Simulation summary

hybrid DFT (HSE06) gives rhombohedral La<sub>4</sub>Te<sub>3</sub> in R-3m a density of electronic states g(E) within roughly 0.2 eV on either side of the Fermi level of 0.531 states/eV per atom.
MS-B86bl gives TiCrP in P-62m a density of electronic states g(E) within roughly 0.2 eV on either side of the Fermi level of 0.523 states/eV per atom.
SOGGA predicts that orthorhombic V<sub>3</sub>Mn<sub>4</sub>Si in Pmmm (remark: doubtful) has a density of electronic states g(E) within roughly 0.2 eV on either side of the Fermi level of 0.711 states/eV per atom, a spin polarization around the Fermi energy of -49.98 % and a maximum site-projected spin moment of 1.654 μ_B.
r²SCAN-L predicts that B2 NiTi (pressure: 8 GPa) has a density of electronic states g(E) within roughly 0.2 eV on either side of the Fermi level of 1.326 states/eV per atom and a ⟨v<sub>F</sub>⟩ of 3.495 10⁵ m/s.
DFT (PBEsol) gives cubic CdO in Fm-3m (biaxially strained by +2% in the (001) plane) a density of electronic states g(E) within roughly 0.2 eV on either side of the Fermi level of 0.176 states/eV per atom, a ⟨v<sub>F</sub>⟩ of 2.347 10⁵ m/s, a total energy per atom referenced to zero strain of 6.018 meV per atom and a ⟨σ<sub>∥</sub>⟩ (tension positive) of 3.552 GPa.
r²SCAN+SOC gives cubic UV<sub>2</sub> in Fd-3m (+3% strain applied along the [001] axis) a density of electronic states g(E) within roughly 0.2 eV on either side of the Fermi level of 1.820 states/eV per atom, a total energy per atom referenced to zero strain of 7.512 meV per atom and an applied uniaxial stress (σ > 0 for tension) of 4.814 GPa.
optPBE-vdW predicts that orthorhombic MnFe<sub>3</sub>CoNi<sub>3</sub> in Imm2 (using the MnFe<sub>3</sub>PtNi<sub>3</sub> cell parameters) has a density of electronic states g(E) within roughly 0.2 eV on either side of the Fermi level of 1.262 states/eV per atom, a spin polarization around the Fermi energy of -17.21 % and a maximum site-projected spin moment of 2.786 μ_B.
BLYP gives cubic CdZrCu<sub>4</sub> in F-43m a density of electronic states g(E) within roughly 0.2 eV on either side of the Fermi level of 0.292 states/eV per atom.
MS-PBEl predicts that Ti4GaSiC2 in P-6m2 has a density of electronic states g(E) within roughly 0.2 eV on either side of the Fermi level of 0.345 states/eV per atom.
r²SCAN+rVV10 predicts that CrS in P63/mmc (remark: not the ground state) has a density of electronic states g(E) within roughly 0.2 eV on either side of the Fermi level of 0.420 states/eV per atom, a ⟨v<sub>F</sub>⟩ of 2.889 10⁵ m/s, a spin polarization around the Fermi energy of 70.46 % and a maximum site-projected spin moment of 3.813 μ_B. In the lab, CrS (C2/c) shows an ordered moment of 3.4 μB (for Cr, 77 K).
rMGGAC gives hexagonal Fe<sub>6</sub>GaGe<sub>2</sub> in P-62m a density of electronic states g(E) within roughly 0.2 eV on either side of the Fermi level of 0.657 states/eV per atom, a spin polarization around the Fermi energy of -68.58 % and a maximum site-projected spin moment of 2.647 μ_B.
vdW-DF-cx predicts that monoclinic AuAgBr<sub>5</sub> in C2/m (biaxially strained by +1.6% in the (100) plane) has a density of electronic states g(E) within roughly 0.2 eV on either side of the Fermi level of 0.544 states/eV per atom.
WC gives AlB2-type CrB<sub>2</sub> a density of electronic states g(E) within roughly 0.2 eV on either side of the Fermi level of 0.746 states/eV per atom, a ⟨v<sub>F</sub>⟩ of 2.906 10⁵ m/s, a spin polarization around the Fermi energy of 41.71 % and a maximum site-projected spin moment of 1.189 μ_B. When it is measured, the ordered moment is 0.5 μB (hexagonal C32 (AlB2-type), single crystal, for Cr, neutron scattering).
optB88-vdW gives trigonal Ge<sub>2</sub>Ga<sub>2</sub>Te<sub>5</sub> in P-3m1 (biaxially strained by -0.5% in the (0001) plane) a density of electronic states g(E) within roughly 0.2 eV on either side of the Fermi level of 0.355 states/eV per atom.
DFT (r2SCAN) predicts that cubic Ca<sub>6</sub>AlSnO<sub>2</sub> in Fm-3m (biaxially strained by -1.5% in the (001) plane) has a density of electronic states g(E) within roughly 0.2 eV on either side of the Fermi level of 0.512 states/eV per atom, a total energy per atom referenced to zero strain of 3.256 meV per atom and a ⟨σ<sub>∥</sub>⟩ (tension positive) of -1.514 GPa.
optB88-vdW predicts that Ti2NbN3 in Immm (-1% biaxial strain in the (010) plane) has a density of electronic states g(E) within roughly 0.2 eV on either side of the Fermi level of 0.440 states/eV per atom, a total energy per atom referenced to zero strain of 4.442 meV per atom and a ⟨σ<sub>∥</sub>⟩ (tension positive) of -7.386 GPa.
HISS gives 1T-SiTe<sub>2</sub> (+1.5% strain applied along the [11-20] axis) (remark: doubtful: the k-mesh, or the interpolation on it, may be too coarse) a density of electronic states g(E) within roughly 0.2 eV on either side of the Fermi level of 0.283 states/eV per atom and a ⟨v<sub>F</sub>⟩ of 5.105 10⁵ m/s.
DFT (PBEsol) gives tetragonal CaPd<sub>2</sub>GeSi in P4/nmm a density of electronic states g(E) within roughly 0.2 eV on either side of the Fermi level of 0.473 states/eV per atom.
MS-B86bl predicts that orthorhombic TaV<sub>2</sub>C<sub>2</sub> in Cmc2<sub>1</sub> has a density of electronic states g(E) within roughly 0.2 eV on either side of the Fermi level of 0.424 states/eV per atom.
hybrid DFT (HSE06) gives orthorhombic IrCuAl<sub>2</sub> in Cmme (pressure: 3 GPa) a density of electronic states g(E) within roughly 0.2 eV on either side of the Fermi level of 0.048 states/eV per atom.
rSCAN gives tetragonal Hf<sub>2</sub>FeZn in P4/mmm a density of electronic states g(E) within roughly 0.2 eV on either side of the Fermi level of 0.563 states/eV per atom, a ⟨v<sub>F</sub>⟩ of 3.475 10⁵ m/s, a spin polarization around the Fermi energy of 5.23 % and a maximum site-projected spin moment of 1.395 μ_B.
SCAN gives monoclinic PtPdSi<sub>2</sub> in P2<sub>1</sub>/m (biaxially strained by +1.2% in the (010) plane) a density of electronic states g(E) within roughly 0.2 eV on either side of the Fermi level of 0.246 states/eV per atom.
DFT (r2SCAN) gives Sc2Pt6B in Fm-3m (remark: doubtful: the average over energy may be far from the value at the Fermi level itself, and can even change the other way) a density of electronic states g(E) within roughly 0.2 eV on either side of the Fermi level of 0.674 states/eV per atom.
DFT-LDA gives tetragonal LaMnGe in P4/nmm (+2% strain applied along the [001] axis) a density of electronic states g(E) within roughly 0.2 eV on either side of the Fermi level of 1.031 states/eV per atom, a spin polarization around the Fermi energy of -58.78 %, a maximum site-projected spin moment of 1.629 μ_B, a spin-orbit-induced magnetic anisotropy energy (positive for an easy axis) of 0.223 meV per atom, a K<sub>MCA</sub> (> 0 for an easy axis) of 1.803 MJ/m³ and a M<sub>orb</sub> for the most magnetic atomic species of 0.021 μ_B. As measured, unstrained LaMnGe (P4/nmm) has an ordered moment of 3.58 μB (for Mn, 2 K, neutron powder diffraction).
HISS+SOC gives TaCu2Al5 in I4/mmm (at 6 GPa) a density of electronic states g(E) within roughly 0.2 eV on either side of the Fermi level of 0.241 states/eV per atom.
WC gives trigonal IrAgCuAl<sub>5</sub> in P3m1 a density of electronic states g(E) within roughly 0.2 eV on either side of the Fermi level of 0.338 states/eV per atom.
DFT (PBEsol) gives SnGe2Si2 in Imm2 a density of electronic states g(E) within roughly 0.2 eV on either side of the Fermi level of 0.034 states/eV per atom.
DFT (r2SCAN) gives cubic IrPd<sub>3</sub> in Pm-3m (using the IrRh<sub>3</sub> cell parameters) (remark: doubtful) a density of electronic states g(E) within roughly 0.2 eV on either side of the Fermi level of 1.165 states/eV per atom and a ⟨v<sub>F</sub>⟩ of 3.693 10⁵ m/s.
GFN1-xTB (tight binding) predicts that TiO in P-62m (+1.5% biaxial strain in the (0001) plane) has a density of electronic states g(E) within roughly 0.2 eV on either side of the Fermi level of 0.958 states/eV per atom, a total energy per atom referenced to zero strain of 5.585 meV per atom and a ⟨σ<sub>∥</sub>⟩ (tension positive) of 5.161 GPa.
optB88-vdW gives Sr4Cd5La in P4/mmm a density of electronic states g(E) within roughly 0.2 eV on either side of the Fermi level of 0.800 states/eV per atom.
HISS gives Ba2Cu4Sn3Bi in P-4m2 (+2% biaxial strain in the (100) plane) (remark: doubtful) a density of electronic states g(E) within roughly 0.2 eV on either side of the Fermi level of 0.437 states/eV per atom.
DFT (PBEsol) gives cubic MgSn<sub>3</sub> in Pm-3m (using the LaSn<sub>3</sub> cell parameters) (remark: doubtful) a density of electronic states g(E) within roughly 0.2 eV on either side of the Fermi level of 0.553 states/eV per atom and a ⟨v<sub>F</sub>⟩ of 7.645 10⁵ m/s.